First-principles data

r2SCAN meta-GGA run on SnCu3O4 (Pmm2) finished: magnetic moment = 0.10 μB per atom
DFT (PBEsol) run on Cu2HgSnSSe3 (Cm, no. 8) finished: enthalpy of formation = -0.28 eV per atom
r2SCAN+rVV10 run on C5H12Cl2N2Pd (P2_12_12_1, no. 19) finished: atomic volume = 9.6 Å³/atom [observed: volume = 10.13 Å³/atom (150 K, diffraction)]
r2SCAN+D3(BJ) run on AuAg2S2 (I4/mmm, no. 139) finished: D(E) averaged from about 0.2 eV below to about 0.2 eV above EF = 0.200 states/eV per atom